First-principles data

Ti4RhPd (No. 123) by PET-OMat-S (machine-learned potential) → C44 80.09 GPa, Voigt-Reuss-Hill Poisson ratio ν_VRH 0.317, longitudinal acoustic velocity (polycrystalline average) 5.635 km/s, S-wave velocity of the polycrystalline material 2.914 km/s, Debye temperature from elastic wave velocities 387.1 K
Y2Sc3In2N7 (No. 160), -4.5% biaxial strain in the (0001) plane by DD-PBE0 → calculated energy gap 1.0 eV
Zn3Cd2In2S8 (No. 22), -3.6% biaxial strain in the (001) plane by PET-OMat-S+D3(BJ) (machine-learned potential) → softest optical mode frequency at q = 0 (negative if unstable) 34.66 cm⁻¹
Ba2CdCaSe4 (P2/m), on the lattice of Ba2SrCaSe4 by HISS → calculated smallest direct gap 2.454 eV
Cd3HgTe4 (No. 160), +2.25% uniaxial strain along [1-100], other dimensions held by Stillinger-Weber (force field) → E_strain 3.640 meV per atom, longitudinal stress in uniaxial tension (+) or compression (−) 1.516 GPa
Hf4CuN2S (P-6m2) by r²SCAN → DOS within ~0.2 eV of EF 0.352 states/eV per atom
double perovskite Ba2GdSbO6 by PBE0 → calculated energy gap 6.4 eV [measured: band gap = 4.46 eV (UV-Vis reflectance)]
LuAu4 (I4/mmm) by PET-OMAD-S (machine-learned potential) (remark: without LO-TO splitting) → top zone-centre optical mode 180 cm⁻¹
NiCo2Pd (No. 99) by PET-OMat-S (machine-learned potential) (remark: without LO-TO splitting) → top zone-centre optical mode 252 cm⁻¹
TiOs2Ge (No. 225) by GGA-PBEsol → DOS within ~0.2 eV of EF 0.053 states/eV per atom
MgLi2SnTe4 (No. 82), at 3 GPa by GGA-PBEsol (remark: without LO-TO splitting) → top zone-centre optical mode 396 cm⁻¹
SrPdSb (No. 187) by r²SCAN → V/N 27 A^3/atom
FeCuP (P4/nmm) by r²SCAN → DOS within ~0.2 eV of EF 0.448 states/eV per atom
Mo4N3 (No. 166) by HSE → calculated energy gap 0.0 eV
HfTi2Zn3 (No. 123) by vdW-DF3-opt2 (remark: without LO-TO splitting) → top zone-centre optical mode 245 cm⁻¹
Y6InSnC2 (Fm-3m) by WC → DOS within ~0.2 eV of EF 0.307 states/eV per atom